Computed values

According to PBEsol, NbMo [P4/nmm] (2 + 2 superlattice) has a density of states within about 0.4 eV of the Fermi level of 0.640 states/eV per atom, a shear modulus (Hill average) of 93.50 GPa, a Young's modulus (Hill average) of 247.3 GPa, a Drude plasma energy (mean over directions) of 8.159 eV, a Drude plasma energy (in the basal plane) of 8.277 eV and a Drude plasma energy (along c) of 7.916 eV.
At the PBEsol level, NbV₃ [Fm3̄m] shows a density of states within about 0.4 eV of the Fermi level of 1.558 states/eV per atom, a shear modulus (Hill average) of 29.06 GPa, a Young's modulus (Hill average) of 82.94 GPa, a highest zone-centre vibration of the computed cell of 254.9 cm⁻¹, an energy of mixing from V and Nb in the Im-3m structure of 54.77 meV/atom and a Poisson's ratio (Hill average) of 0.427.
According to BLYP, platinum has a density of states within about 0.4 eV of the Fermi level of 1.653 states/eV per atom.
At the PBEsol level, L12 lanthanum tristannide [Pm3̄m] shows a density of states within about 0.4 eV of the Fermi level of 0.557 states/eV per atom, a shear modulus (Hill average) of 32.80 GPa, a Young's modulus (Hill average) of 83.99 GPa, an elastic constant C11 of 93.90 GPa, an elastic constant C12 of 48.57 GPa and an elastic constant C44 of 42.03 GPa. Experimentally, it has a Young's modulus of 64 GPa (nanoindentation), a C11 of 70.5 GPa (295 K, inelastic neutron scattering), a C12 of 42 GPa (295 K, inelastic neutron scattering) and a C44 of 33.5 GPa (295 K, inelastic neutron scattering).